First-principles data

PBEsol gives W3Ge5As (space group C2) (on the lattice of Ta3Ge5As) (remark: without LO-TO splitting) a highest phonon wavenumber at q = 0 (without LO–TO splitting) of 247 cm^-1.
r2SCAN predicts that InAlP2 (space group I-42d) (+1.5% biaxial strain in the (001) plane) (remark: without LO-TO splitting) has a highest phonon wavenumber at q = 0 (without LO–TO splitting) of 429 cm^-1.
PET-OMAD-S (machine-learned potential) predicts that Mg3MoAs4 (space group Pmn2_1) (remark: without LO-TO splitting) has a highest phonon wavenumber at q = 0 (without LO–TO splitting) of 315 cm^-1.
r2SCAN gives La5YIn2N2 (space group I4/mmm) (remark: without LO-TO splitting) a highest phonon wavenumber at q = 0 (without LO–TO splitting) of 366 cm^-1.
r²SCAN+D3(BJ) predicts that Bi2Sn2O7 (space group C2/m) (at 12 GPa) (remark: without LO-TO splitting) has a highest phonon wavenumber at q = 0 (without LO–TO splitting) of 722 cm^-1.
MACE-MPA-0 (machine-learned potential) gives VRu2 (space group Immm) (remark: without LO-TO splitting) a highest phonon wavenumber at q = 0 (without LO–TO splitting) of 184 cm^-1.
HSE06+D3 gives SiAsS (space group P-1) (+2.4% uniaxial strain along [100], other dimensions held) (remark: without LO-TO splitting) a highest phonon wavenumber at q = 0 (without LO–TO splitting) of 556 cm^-1.
When ZnO (P63mc) is measured, the highest zone-centre phonon is 551.7 cm⁻¹ (single crystal, 10 K, inelastic neutron scattering). vdW-DF2 gives ZnO (zinc oxide) (space group F-43m) (remark: without LO-TO splitting) a highest phonon wavenumber at q = 0 (without LO–TO splitting) of 343 cm^-1.